Q: What does PET-MAD-S 1.6+D3(BJ) (machine-learned potential) give for monoclinic Li2LaBiSe2S2 (P2/m, no. 10)?
A: The average volume per atom is 23.1 Å³ per atom.

Q: What does DFT-LDA give for cubic GaCu3 (Pm-3m, no. 221)?
A: The formation energy is -0.11 eV per atom.

Task: estimate the r2SCAN meta-GGA result for trigonal SrCu2Se2 (P-3m1, no. 164).
Answer: directionally averaged hole effective mass (harmonic mean) 0.295 m_e

Q: What does GGA-PBEsol give for Cr3Si (Fm-3m) (-0.8% uniaxial strain along [001]) (remark: without LO-TO splitting)?
A: The highest optical phonon frequency at Γ is 390 cm⁻¹.

Q: What does r2SCAN meta-GGA give for Gd2YAg2Al (I4mm)?
A: The formation energy is -0.33 eV per atom.

Task: estimate the GGA-PBEsol result for orthorhombic ordered CaS0.2Se0.8 (Immm, no. 71).
Answer: formation energy -2.08 eV per atom

Task: estimate the HLE17 result for cubic Hf2FeCu (Fm-3m, no. 225).
Answer: computed E_gap 0.00 eV

Task: estimate the HSE06+D3(BJ) result for monoclinic ordered In0.25Al0.25Ga0.5Te0.25Se0.75 (Cm, no. 8).
Answer: average volume per atom 26.2 Å³ per atom

Q: What does Stillinger-Weber (force field) give for rhombohedral ordered ZnSe0.4Te0.6 (R3m, no. 160)?
A: The average volume per atom is 26.1 Å³ per atom.

Q: What does r2SCAN meta-GGA give for monoclinic ordered In0.25Al0.75P0.5As0.5 (Cm, no. 8)?
A: The average volume per atom is 22.9 Å³ per atom.

Q: What does r2SCAN meta-GGA give for monoclinic Cs4SiCN4 (C2/m, no. 12)?
A: The static dielectric constant ε_0 is 9.9.

Q: What does B3PW91 give for AgIn3As2Te2 (P-4m2)?
A: The computed E_gap is 0.60 eV.

Task: estimate the r2SCAN meta-GGA result for rhombohedral MgVN2 (R-3m, no. 166).
Answer: average volume per atom 9.1 Å³ per atom

Q: What does GGA-PBEsol give for TiPdZn2 (F-43m)?
A: The computed E_gap is 0.00 eV.

Q: What does GGA-PBEsol give for rhombohedral CuAgSn (R-3m, no. 166)?
A: The elastic stiffness coefficient c33 is 125.5 GPa, the elastic stiffness coefficient c44 is 14.68 GPa, the ħω_p (directional average) is 6.473 eV, the ħω_p,ab is 7.199 eV, the Drude plasma energy ħω_p along the c axis is 4.697 eV and the direction-averaged resistivity scaling figure of merit (ρ_0λ) is 12.42 10⁻¹⁶ Ω m².

Q: What does PET-MAD-S 1.6 (machine-learned potential) give for Ga2AlN3 (P3m1)?
A: The average lattice thermal conductivity at 300 K is 136.5 W/m-K, the phonon thermal conductivity perpendicular to the c-axis at 300 K is 150.7 W/m-K, the κ_ph ∥ c at 300 K is 108.1 W/m-K and the orientation-averaged phonon thermal conductivity at 300 K for isotopically pure material is 152.8 W/m-K.

Task: estimate the HSE06 hybrid DFT result for monoclinic ordered Na0.5Li1.5BeTe1.5S0.5 (Cm, no. 8).
Answer: average distance d_avg from S to the 2 nearest atoms 2.070 Å and average distance d_avg from Te to the 2 nearest atoms 2.496 Å

Q: What does r2SCAN+SOC give for monoclinic BaSr2Zn3O6 (C2, no. 5) (under an applied pressure of 1.5 GPa)?
A: The computed direct band gap is 2.804 eV.

Task: estimate the r2SCAN meta-GGA result for MgZnCd5Te7 (Cm) (at 3 GPa).
Answer: average volume per atom 31.9 Å³ per atom

Task: estimate the HSE12 result for hexagonal YPd2Al (P63/mmc, no. 194) (under an applied pressure of 6 GPa).
Answer: computed E_gap 0.00 eV

Q: What does HSE06+D3(BJ) give for chalcopyrite copper aluminum diselenide (I-42d, no. 122)?
A: The computed E_gap is 2.36 eV.
Experiment gives it a band gap of 2.72 eV (298 K, direct).

Q: What does r2SCAN+D3(BJ)-ATM give for SnS2 (Pna21)?
A: The static dielectric constant ε_0 is 9.1.
In the lab, SnS2 (P-3m1) shows a static permittivity of 17.8 (in the basal plane).

Q: What does r2SCAN meta-GGA give for tetragonal PbTiO3 (P4mm) (+1% biaxial strain in the (110) plane)?
A: The average volume per atom is 13.5 Å³ per atom.
When unstrained PbTiO3 (P4mm) is measured, the volume is 12.66 Å³/atom (90 K, diffraction).

Task: estimate the r2SCAN meta-GGA result for monoclinic K2Tl3InBr6 (C2, no. 5).
Answer: cell length a 8.132 Å, b-axis length 14.17 Å, lattice constant c 8.133 Å, crystallographic density D_x 4.834 g/cm3, average nearest-neighbor distance 3.301 Å and angle β between the conventional lattice vectors a and c 109.5 deg